* orthorhombic zirconium tungsten sulfide (ZrWS2) (#25): GFN1-xTB (tight binding) (remark: doubtful: it relaxed to a cell whose proportions differ from the given one's by over 8%) DOS near EF (about ±0.4 eV) 0.922 states/eV per atom
* cubic vanadium platinum silicide (VPtSi) (#216): DFT (PBEsol) average volume per atom 16 Å3/atom
* tetragonal hafnium vanadium silicide (HfVSi) (#129), Ge substituting for Si, 1 in 8: DFT (PBEsol) substitution energy E_sub 0.3 eV
* cubic Co-Cu-Al compound CoCuAl (#216), (110) surface, 3.9 Å film: DFT (PBEsol) total magnetic moment per atom 0.2 μB/atom
* cubic perovskite KMgF3, Sb substituting for Mg, 1 in 7: DFT (PBEsol) cell parameter a 4.079 Å, average nearest-neighbor distance at the 6-coordinate dopant site 2.273 Å, atomic volume change ΔΩ/Ω0 7.162 %
* BiSbSeTe2, 2D form: hybrid DFT (HSE06) (remark: doubtful) IP 5.7 eV
* orthorhombic Hg2ZnTeS2 (#44), (100) surface, 4.3 Å film: DFT (PBE) surface energy 0.1 J/m²
* α-quartz SiO2 (P3221), (0001) surface, 7.4 Å film: DFT (PBEsol) calculated smallest valence-to-conduction band gap at the same k-point 3.556 eV; vs expt.: bulk SiO2 (P42/mnm): optical gap = 8.75 eV (single crystal, 290 K, optical absorption threshold)
* GaAl4P3As2 (Cm), neutral As interstitial, 30-atom cell: B3LYP (remark: doubtful: the moment doesn't fit the electron count, so bands are partly filled on this k-mesh) calculated largest gap near EF 0.372 eV, calculated gap between the highest occupied and lowest unoccupied levels 0.000 eV, total magnetization of the cell 0.500 μ_B, max. atomic spin moment ms 0.094 μ_B
* trigonal ZrSSe (#156), 2D form, 1 layer: PBE+D3(BJ) energy of cleavage 0.4 J/m²
* trigonal ordered Cd0.5Hg0.5Te (#156), (11-20) surface, 4.6 Å film: HSEsol calculated smallest valence-to-conduction band gap at the same k-point 2.583 eV
* hexagonal TaSiC2 (#186), (11-20) surface, 8.0 Å film: RPBE DOS near EF (about ±0.2 eV) 0.331 states/eV per atom
* tetragonal lead tin oxide (PbSnO2) (#99), 2D form, 1 layer: rev-vdW-DF2 average distance from each atom to its closest neighbor 2.276 Å, geometric thickness (center to center of the outermost atoms) 2.408 Å, cell parameter a 3.895 Å
* MoSi2-type FeAl2 (I4/mmm), (110) surface, 10.5 Å film: MEAM (force field) surface energy 1.1 J/m²